First-principles data

crystal  space group  system  functional  remark  result  expt.
N3 Ta1 Ti1 W1  Pm  at 3 GPa  r2SCAN meta-GGA  -  density of states within about 0.4 eV of the Fermi energy 0.177 states/eV per atom  -
CsLaP2O7  P4/mmm  -  DFT (PBEsol)  -  density of states within about 0.4 eV of the Fermi energy 0.065 states/eV per atom  -
Cd4N6ICl  C2  -  DFT (PBE)  -  density of states within about 0.4 eV of the Fermi energy 0.162 states/eV per atom  -
C3 Ta2 V1  C2/c  +3.38% shear strain between [100] and [010]  rSCAN  -  density of states within about 0.4 eV of the Fermi energy 0.418 states/eV per atom  -
TiTaNbN3  Pmm2  +2% uniaxial strain along [001]  TPSS  -  density of states within about 0.4 eV of the Fermi energy 0.431 states/eV per atom  -
Nb4 Ru8 Ta1 Ti3  P4mm  +1% biaxial strain in the (100) plane  DFT (PBE)  -  density of states within about 0.4 eV of the Fermi energy 0.789 states/eV per atom; avg. in-plane stress (+ = tension) 3.895 GPa  -
Nb3 O8 Ti1  P4̄3m  on the lattice of Hf3TiO8  rSCAN  -  density of states within about 0.4 eV of the Fermi energy 0.599 states/eV per atom  -
Mn1 Ni1 Sb1  I4̄m2  on the lattice of AuMnSb  DFT (PBE)  -  density of states within about 0.4 eV of the Fermi energy 0.644 states/eV per atom; maximum site-projected spin moment 4.103 μ_B  unstrained Mn1 Ni1 Sb1 (F-43m): ordered moment = 3.79 μB (for Mn, at 15 K, by polarised neutron scattering)
Cr2 O1 Se1  P4̄m2  no spin  SCAN  -  density of states within about 0.4 eV of the Fermi energy 1.114 states/eV per atom  -
Pt2 Si3 V1  Pmc2₁  -  DFT-LDA  -  density of states within about 0.4 eV of the Fermi energy 0.322 states/eV per atom  -
S8 Ti5 Tl1  C2/m  +1.2% biaxial strain in the (001) plane  r2SCAN meta-GGA  doubtful: the average over energy may be far from the value at the Fermi level itself, and can even change the other way  density of states within about 0.4 eV of the Fermi energy 0.621 states/eV per atom  -
C1 Hf4 P5 Zr2  Cm  -  DFT (PBEsol)  -  density of states within about 0.4 eV of the Fermi energy 0.373 states/eV per atom  -